Simulation summary

PBEsol+D3(BJ) gives HgZn3Se2Te2 (Pmm2) (+1% uniaxial strain along [100]) an electron effective mass m* of 0.04 m_e.

GFN1-xTB (tight binding) predicts that SiGe (Cm, No. 8) (+0.8% (001) biaxial strain) has a strain-induced change in total energy of 1.424 meV atom⁻¹ and an average in-plane stress (σxx + σyy)/2 (tensile > 0) of 1.217 GPa.

revTPSS gives TiGe (P63/mmc) a density of electronic states g(E) within roughly 0.2 eV on either side of the Fermi level of 0.304 states/eV per atom and an avg. Fermi velocity vF of 3.239 10⁵ m/s.

DFT (PBE) predicts that PdNi (P-3m1, No. 164) has a magnetic moment per atom of 0.51 μ_B/atom.

r2SCAN meta-GGA predicts that BaHfGe2Cl (Cc, No. 9) ([100] axis strained uniaxially by -2.4%) has a calculated band gap Eg of 0.00 eV.

PET-OMat-S (machine-learned potential) gives ScGaSb2 (C222_1, No. 20) a ΔEf of -0.43 eV atom⁻¹.

GW (G0W0@LDA) gives alpha-CsCl (+1.5% (001) biaxial strain) a calculated band gap Eg of 7.69 eV. Experiment gives unstrained CsCl (CsCl type, Pm-3m) a band gap of 8.3 eV (mostly low-temperature values).

DFT (PBEsol) predicts that Zn3S2Se (P3m1, No. 156) (+3.6% (0001) biaxial strain, out-of-plane dimension fixed) has a lowest zone-center optical phonon frequency (negative if imaginary) of 42.38 cm-1.

vdW-DF-cx predicts that Zr3Si3N8 (P-6, No. 174) (+1.6% (0001) biaxial strain) has a calculated minimum vertical band gap of 2.027 eV.

PET-OMAD-S (machine-learned potential) predicts that Cs2SnBr2I4 (Imm2) (-0.8% uniaxial strain along [001]) has a strain-induced change in total energy of 0.126 meV atom⁻¹ and a longitudinal stress in uniaxial tension (+) or compression (−) of -0.126 GPa.

DFT (PBEsol) gives KEuHfWO6 (F-43m, No. 216) (3 GPa) a magnetic moment per atom of 0.69 μ_B/atom.

DFT (PBE) predicts that ZnMnSe2 (R3m, No. 160) (with the lattice vectors of CdMnSe2) has an average nearest-neighbor distance ⟨dNN⟩ of 2.593 angstrom and an average Zn-site bond length (4 nearest neighbors) of 2.602 angstrom.

r2SCAN meta-GGA gives A7 Sb (-2.4% (0001) biaxial strain) (remark: doubtful: the k-mesh, or the interpolation on it, may be too coarse) a density of electronic states g(E) within roughly 0.2 eV on either side of the Fermi level of 0.147 states/eV per atom.

DFT (PBEsol) predicts that HfTaNb2C4 (C2/m, No. 12) (-2% (001) biaxial strain) has an a-axis length of 10.31 angstrom, a lattice parameter b of 3.104 angstrom, a c of 5.552 angstrom, a D_calc of 11.27 g/cm3, an average nearest-neighbor distance ⟨dNN⟩ of 2.197 angstrom and a smallest first-neighbour distance of niobium of 2.187 angstrom.

DFT-LDA gives face-centered cubic Li a density of electronic states g(E) within roughly 0.2 eV on either side of the Fermi level of 0.500 states/eV per atom, an avg. Fermi velocity vF of 7.741 10⁵ m/s, a G_VRH of 5.96 GPa, an E_VRH of 15.78 GPa, a c11 of 17.61 GPa and a c12 of 13.64 GPa. Experimentally, Li (Im-3m) has a Young's modulus of 10.7 GPa (298 K, Hill average of elastic constants measured by nanoindentation). Experimentally, Li (phase not stated) has a shear modulus of 4.2 GPa (83 K, low reliability).

DFT (PBE) gives CdZn4SSe4 (R3m, No. 160) ([0001] axis strained uniaxially by -0.75%) a calculated minimum vertical band gap of 0.772 eV.